| formula | symmetry | system | method | remark | result | measured |
|---|---|---|---|---|---|---|
| orthorhombic LuLaO3 | - | - | DFT-LDA | - | volume 14 Å³/atom | - |
| trigonal ordered GaTe0.5Se0.25S0.25 | P3m1 | - | r2SCAN+D3(BJ) | - | energy of formation -0.5 eV/atom | - |
| rhombohedral ordered NiGe0.25Si0.75 | R3 | (0001) in-plane biaxial strain of +2.4% | GGA-PBEsol | - | volume 12 Å³/atom | - |
| orthorhombic Fe2BaS3 | Cmcm | - | CHGNet 0.3.0 (machine-learned potential) | - | volume 21 Å³/atom | volume 21.70 Å³/atom (diffraction) |
| monoclinic ordered Sc0.75In0.25N | C2/m | (001) in-plane biaxial strain of +2.25% | GGA-PBE | - | calculated smallest direct gap 1.393 eV | - |
| monoclinic Al3ScO6 | Cm | (100) in-plane biaxial strain of +3.6% | r2SCAN meta-GGA | - | longest distance from Al to its first shell of neighbours 2.123 Å; strain normal to the (100) plane -3.707 % | - |
| LiGaMo2O8 | P-1 | -1.2% biaxial strain in the (010) plane | GGA-PBEsol | without LO-TO splitting | top optical phonon 977 cm-1 | - |
| hexagonal BN | P-6m2 | - | vdW-DF | - | mean electron mass 0.77 m_e | - |
| trigonal ordered Cd0.5Zn0.5S0.5Se0.5 | P3m1 | - | DFT-LDA | without LO-TO splitting | top optical phonon 337 cm-1 | - |
| α-ThSi2-type SrSi2 | - | under uniaxial strain of +1.2% in the [001] direction | r2SCAN meta-GGA | - | mean transverse strain -0.289 % | - |
| orthorhombic InSc2N3 | Immm | under uniaxial strain of -1.2% in the [100] direction | DFT-LDA | doubtful | hole mass (harmonic mean over directions) 0.540 m_e | - |
| orthorhombic ordered Sc0.5In0.25Al0.25N | Cmmm | - | GGA-PBE | - | volume 11 Å³/atom | - |
| trigonal GeSi11 | P3m1 | - | DFT-LDA | - | mean electron mass 0.27 m_e | - |
| orthorhombic TiLaO3 | Pnma | (001) in-plane biaxial strain of +0.75% | GGA-PBEsol | - | longest distance from O to its first shell of neighbours 2.005 Å; strain normal to the (001) plane -0.779 % | - |
| orthorhombic AgCoW2 | Pmmm | - | LAK | doubtful: it includes the strain energy of another functional's geometry | energy of formation 0.7 eV/atom | - |
| monoclinic ordered Ge0.5Si0.5O2 | P21 | keeping the SnSiO4 lattice | TPSS | - | calculated band gap 4.0 eV | - |
| Ba2PCl | R-3m | -0.8% uniaxial strain along [11-20] | PET-OMat-S (machine-learned potential) | - | energy relative to the unstrained cell 0.298 meV/atom; uniaxial stress, positive in tension -0.335 GPa | - |
| monoclinic ordered Ta1.5Nb0.5O5 | Pm | (001) in-plane biaxial strain of -2.4% | GGA-PBEsol | - | volume 14 Å³/atom | - |
| AlBN2 | P-6m2 | at 8 GPa | GW (G₀W₀@PBEsol) | - | calculated band gap 2.9 eV | - |
| orthorhombic NiCo11Mo2Ta2 | Amm2 | ε_biax = -2.25% in the (001) plane, all other strains zero | MACE-MPA-0 (machine-learned potential) | - | energy relative to the unstrained cell 21.83 meV/atom; mean in-plane stress, positive in tension -13.94 GPa | - |
| orthorhombic In2Pt10CTe | Pmmm | - | SevenNet-l3i5 (machine-learned potential) | without LO-TO splitting | top optical phonon 228 cm-1 | - |
| trigonal AlNbHfC | P-3m1 | - | RPBE | - | density of states within about 0.4 eV of the Fermi level 0.355 states/eV per atom | - |
| tetragonal InCr2LiF8 | I422 | ε_biax = +2.4% in the (001) plane, all other strains zero | GGA-PBE | doubtful | hole mass (harmonic mean over directions) 5.091 m_e | - |
| rhombohedral ordered CdI1.5Cl0.5 | R-3m | (0001) in-plane biaxial strain of +1.6% | PBE+D3(BJ) | - | strain normal to the (0001) plane -1.248 % | - |
| monoclinic Ga3Al3As4P2 | Cm | - | PET-OMAD-S+D3(BJ) (machine-learned potential) | - | lowest optical phonon at the zone centre (negative if imaginary) 58.23 cm⁻¹ | - |
| monoclinic Pt2CoHfSi4 | Pm | keeping the HfCoNi2Si4 lattice | GGA-PBE | - | density of states within about 0.2 eV of the Fermi level 0.391 states/eV per atom | - |
| tetragonal TiSnBa2O6 | P4mm | - | MACE-MPA-0 (machine-learned potential) | - | energy relative to the Pmm2 structure -9.74 meV/atom | - |
| trigonal ordered GaTe0.25Se0.5S0.25 | P3m1 | ε_biax = -3.6% in the (0001) plane, all other strains zero | RPBE+D3 | - | energy relative to the unstrained cell 25.55 meV/atom; mean in-plane stress, positive in tension -4.636 GPa | - |
| rhombohedral AlZnScO4 | R3m | (0001) in-plane biaxial strain of +1.5% | rev-vdW-DF2 | - | calculated band gap 3.3 eV | - |
| orthorhombic HfWO4 | Pnc2 | - | GGA-PBEsol | - | volume 12 Å³/atom | - |
| cubic NiMo3 | Pm-3m | - | GGA-PBEsol | - | energy of formation 0.1 eV/atom | - |
| monoclinic ordered Si2.5Ge0.5N4 | Cc | (001) in-plane biaxial strain of +2% | GGA-PBEsol | - | volume 11 Å³/atom | - |